Simulation summary

When WTi2VO8 [C2/m] (+1% biaxial strain in the (010) plane) is calculated with PW91, the near-Fermi-level density of states (DOS, window half-width ≈ 0.4 eV) is 0.502 states/eV per atom, the spin polarisation in the vicinity of the Fermi level is 45.14 % and the largest local spin magnetic moment μ_spin is 1.756 μB. When hexagonal PbRuTi [No. 189] (P = 2 GPa) is calculated with GGA-PBEsol, the average volume per atom is 18 A^3/atom. When rhombohedral MgPbSeTe [No. 160] is calculated with HSE06@PBE, the calculated band gap E_g is 1.9 eV. We ran GGA-PBEsol on Mg3Cd [Pm-3m] (+2.4% uniaxial strain along [001]) and found that its lowest optical-branch frequency at the BZ center (negative for an imaginary mode) is 116.0 cm-1. We ran PET-OMAD-S (machine-learned potential) on orthorhombic ordered Al0.4Sc0.6N [No. 71] and found that its E_form is -1.7 eV atom⁻¹. When HfAl [P4/mmm] (on the lattice of TiAl) is calculated with GGA-PBEsol, the θ_D from elastic constants is 377.5 K. We ran PBE+U on monoclinic Mo2VBa4O12 [No. 12] and found that its average volume per atom is 14 A^3/atom. When AlInGa2O6 [R3] is calculated with MACE-MPA-0 (machine-learned potential), the modulus of rigidity (Hill average) is 84.92 GPa, the modulus of elasticity (Hill average) is 220.7 GPa, the single-crystal elastic constant C11 is 334.8 GPa, the single-crystal elastic constant C12 is 148.6 GPa, the single-crystal elastic constant C13 is 103.8 GPa and the single-crystal elastic constant C33 is 284.6 GPa. We ran r2SCAN+rVV10 on hexagonal Co6WNb [No. 187] ((0001) biaxial strain, ε = -1.2%) and found that its near-Fermi-level density of states (DOS, window half-width ≈ 0.2 eV) is 0.888 states/eV per atom. When Hf2Ta5N7 [C2/m] is calculated with r²SCAN, the near-Fermi-level density of states (DOS, window half-width ≈ 0.4 eV) is 0.335 states/eV per atom. When CoGe2 [Cmce] (at 4 GPa) is calculated with GGA-PBEsol, the a-axis lattice constant is 10.69 Å, the cell length b is 5.551 Å, the lattice parameter c is 5.552 Å, the theoretical density is 8.238 g/cm³, the average distance from each atom to its closest neighbor is 2.423 Å and the minimum distance from Ge to its nearest neighbors is 2.418 Å. Experimentally, CoGe2 (face-centered orthorhombic) at ambient pressure has a density of 7.5 g/cm³. We ran rSCAN on monoclinic WO3 [No. 14] (remark: doubtful: it includes the strain energy of another functional's geometry) and found that its E_form is -2.3 eV atom⁻¹. Measurements on it find a formation enthalpy of -200 kcal/mol. When zincblende Si0.5Ge0.5 (P = 3 GPa) is calculated with PET-OMat-S (machine-learned potential) (remark: without LO-TO splitting), the top zone-centre optical mode is 414 cm-1. In experiments on Si0.5Ge0.5 (diamond-type random alloy, Fd-3m), the highest zone-centre phonon is 490 cm⁻¹ (film, 300 K, Raman scattering). When rhombohedral SnZrCs4I12 [No. 166] is calculated with GGA-PBE, the calculated band gap E_g is 0.6 eV. When cubic NbHf3O8 [No. 221] is calculated with r2SCAN+rVV10, the E_form is -3.6 eV atom⁻¹. We ran GGA-PBE on tetragonal ZnLaSbS [No. 129] ((100) biaxial strain, ε = -3%) (remark: doubtful) and found that its near-Fermi-level density of states (DOS, window half-width ≈ 0.2 eV) is 0.113 states/eV per atom. When CeVO4 [I41/amd] (-0.8% biaxial strain in the (100) plane) is calculated with GGA-PBE, the average volume per atom is 14 A^3/atom. In experiments on unstrained CeVO4 (I41/amd), the volume is 14.83 Å³/atom (diffraction). We ran GGA-PBE on hexagonal diamond Si [No. 194] ((10-10) biaxial strain, ε = +1%) and found that its lattice parameter c is 6.426 Å, its theoretical density is 2.249 g/cm³, its average distance from each atom to its closest neighbor is 2.366 Å, its minimum distance from Si to its nearest neighbors is 2.366 Å, its longest Si bond length in the first coordination shell is 2.399 Å and its lattice strain Δd/d_0 of the (10-10) planes is -0.438 %. As measured, unstrained Si (Fd-3m) has a density of 2329 kg/m³, or 2.329 g/cm³ (293 K). As measured, unstrained Si (Si(IV), hexagonal hP4, P63/mmc) has a = 3.8, c = 6.28 Å (293 K, metastable phase). When BaPb3Al2Bi2O12 [I4mm] is calculated with r²SCAN (remark: doubtful), the near-Fermi-level density of states (DOS, window half-width ≈ 0.4 eV) is 0.061 states/eV per atom. When hexagonal Zr3Si3N8 [No. 174] (+1.6% biaxial (0001) strain at constant perpendicular cell length) is calculated with GGA-PBE, the average distance from each atom to its closest neighbor is 1.861 Å, the minimum distance from Zr to its nearest neighbors is 2.023 Å and the longest Zr bond length in the first coordination shell is 2.143 Å. When rhombohedral PbBaTeSe [No. 160] (ε_[0001] = +1%, uniaxial) is calculated with HSE06, the calculated lowest direct band-gap energy E_dir is 2.024 eV. When Hf2ZrSiO8 [P-4m2] is calculated with GGA-PBEsol, the theoretical density is 8.008 g/cm³, the average distance from each atom to its closest neighbor is 1.978 Å, the a-axis lattice constant is 3.461 Å, the lattice parameter c is 10.46 Å and the mean bond length between the Si site and its 4 nearest neighbours is 1.908 Å. When fluorite-type CoSi2 [Fm-3m] (-2.25% biaxial strain in the (111) plane) is calculated with r²SCAN, the near-Fermi-level density of states (DOS, window half-width ≈ 0.2 eV) is 0.316 states/eV per atom, the average electron speed at the Fermi level is 7.888 10⁵ m/s, the total energy per atom referenced to zero strain is 14.61 meV/atom and the average in-plane stress (tensile positive) is -8.434 GPa. When trigonal Zn3S2Se [No. 156] is calculated with PET-OMat-S (machine-learned potential), the bulk modulus is 64 GPa. When rutile SnO2 ((001) biaxial strain, ε = +2%) is calculated with GGA-PBE (remark: doubtful), the total energy per atom referenced to zero strain is 7.446 meV/atom. We ran LDA (VWN) on D022 Al3Mo and found that its near-Fermi-level density of states (DOS, window half-width ≈ 0.2 eV) is 0.767 states/eV per atom and its average electron speed at the Fermi level is 3.082 10⁵ m/s. We ran GGA-PBEsol on trigonal Ru2PtMn3Sb3 [No. 156] and found that its near-Fermi-level density of states (DOS, window half-width ≈ 0.2 eV) is 0.678 states/eV per atom, its spin polarisation in the vicinity of the Fermi level is -1.60 % and its largest local spin magnetic moment μ_spin is 3.504 μB. We ran GGA-PBE on orthorhombic Al2In2SbAs2P [No. 25] and found that its calculated band gap E_g is 0.4 eV. When Cd3HgS3Se [Pm] (+1.5% uniaxial strain along [001]) is calculated with GGA-PBEsol, the orientationally averaged effective hole mass (harmonic average) is 0.134 m₀, the total energy per atom referenced to zero strain is 0.776 meV/atom and the σ_uniaxial (tensile > 0) is 0.712 GPa. We ran PET-OMAD-S (machine-learned potential) on Cd4ZnSe2Te3 [Imm2] and found that its modulus of rigidity (Hill average) is 15.70 GPa, its modulus of elasticity (Hill average) is 42.22 GPa, its ν_VRH is 0.345, its v_L (polycrystal) is 3.395 km/s, its polycrystalline shear wave velocity is 1.651 km/s and its θ_D from elastic constants is 176.9 K. We ran GGA-PBEsol on tetragonal AlCoLa2O6 [No. 123] and found that its average volume per atom is 11 A^3/atom. We ran GGA-PBE on Ti2TaNbN4 [P2/m] (at 8 GPa) and found that its a-axis lattice constant is 5.248 Å, its cell length b is 3.034 Å, its lattice parameter c is 5.291 Å, its theoretical density is 8.890 g/cm³ and its average distance from each atom to its closest neighbor is 2.128 Å.